DFT results

Task: estimate the DFT-PBEsol result for Fe₂CoPdB₄ [Pm, No. 6].
Answer: average volume per atom 8.3 Å³ per atom

In the lab, Sn (I4/mmm) shows a volume of 29.51 Å³/atom (diffraction).
Q: What does PET-OMat-S (machine-learned potential) give for bct tin [I4/mmm, No. 139]?
A: The average volume per atom is 27.8 Å³ per atom.

Q: What does DFT-r2SCAN give for TiRuNiAl [P4mm, No. 99]?
A: The average volume per atom is 13.3 Å³ per atom.

Q: What does DFT (LDA) give for ordered In₀.₈Al₀.₂P₀.₄Sb₀.₆ [R3m, No. 160] (+1.5% equibiaxial strain in (0001))?
A: The average volume per atom is 29.6 Å³ per atom.

Task: estimate the MACE-MPA-0 (machine-learned potential) result for MgCdSSe [P3m1].
Answer: average volume per atom 26.7 Å³ per atom

Q: What does SCAN give for TiSiC₂ [P6₃mc, No. 186] (-0.8% equibiaxial strain in (11-20))?
A: The average volume per atom is 11.6 Å³ per atom.

Experiment gives KTaO3 (Pm-3m) a volume of 12.69 Å³/atom (298 K, diffraction).
Q: What does DFT-PBE give for cubic KTO?
A: The average volume per atom is 13.0 Å³ per atom.

Task: estimate the Stillinger-Weber (force field) result for ordered HgTe₀.₂₅Se₀.₅S₀.₂₅ [P-42m, No. 111].
Answer: average volume per atom 28.6 Å³ per atom

Task: estimate the WC result for HgZnTe2 [R3m].
Answer: average volume per atom 30.8 Å³ per atom

Q: What does rigid-ion Morse (force field) give for ordered BaZr₀.₅Ti₀.₅O₃ [Fm-3m, No. 225] (-2% equibiaxial strain in (001))?
A: The average volume per atom is 13.4 Å³ per atom.

Q: What does DFT-r2SCAN give for RbZn2BO3H2 [R32]?
A: The average volume per atom is 14.1 Å³ per atom.

Task: estimate the DFT-PBE result for YSc₂GaN₄ [R3m, No. 160] (R3m ordering, 20% unlike pairs).
Answer: average volume per atom 11.9 Å³ per atom

Measurements on La2CuO4 (Cmce) find a volume of 13.63 Å³/atom (diffraction).
Task: estimate the DFT-PBE result for HTT lanthanum cuprate.
Answer: average volume per atom 13.7 Å³ per atom

Task: estimate the PBEsol+D3 result for Rb4HCl3 [P4/mmm] (-0.5% biaxial strain in the (100) plane).
Answer: average volume per atom 33.5 Å³ per atom

Q: What does MACE-MPA-0 (machine-learned potential) give for ordered Sn₀.₀₆₂₅Si₀.₄₃₇₅Ge₀.₅ [Cm, No. 8] (-1.2% equibiaxial strain in (100))?
A: The average volume per atom is 22.1 Å³ per atom.

Task: estimate the vdW-DF result for CuNiTe₂ [R-3m, No. 166].
Answer: average volume per atom 22.0 Å³ per atom

Experimentally, LaMg3 (Fm-3m) has a volume of 26.29 Å³/atom (diffraction).
Q: What does SevenNet-0 (machine-learned potential) give for LaMg₃ [Fm-3m, No. 225]?
A: The average volume per atom is 26.3 Å³ per atom.

Q: What does DFT-r2SCAN give for ordered In₀.₅Ga₀.₅As [P3m1, No. 156] (+1.5% equibiaxial strain in (11-20))?
A: The average volume per atom is 26.1 Å³ per atom.

Q: What does DFT-PBEsol give for BaPb₂Zr₃O₉ [Amm2, No. 38]?
A: The average volume per atom is 14.6 Å³ per atom.

Task: estimate the rev-vdW-DF2 result for NiBrI [R3m, No. 160].
Answer: average volume per atom 25.4 Å³ per atom

Measurements on TiCu (P4/nmm) at ambient pressure find a volume of 14.22 Å³/atom (diffraction).
Task: estimate the DFT-PBEsol result for γ-TiCu (under 20 GPa).
Answer: average volume per atom 12.4 Å³ per atom

As measured, MgTe (P63mc) has a volume of 33.00 Å³/atom (diffraction).
Q: What does MACE-MPA-0 (machine-learned potential) give for wurtzite magnesium telluride [P6₃mc, No. 186]?
A: The average volume per atom is 34.5 Å³ per atom.

Q: What does DFT-PBEsol give for CaInAs [P6₃/mmc, No. 194]?
A: The average volume per atom is 24.6 Å³ per atom.

Q: What does DFT-PBE give for Cd₅HgS₃Se₃ [Cm, No. 8] (+3% equibiaxial strain in (001))?
A: The average volume per atom is 29.1 Å³ per atom.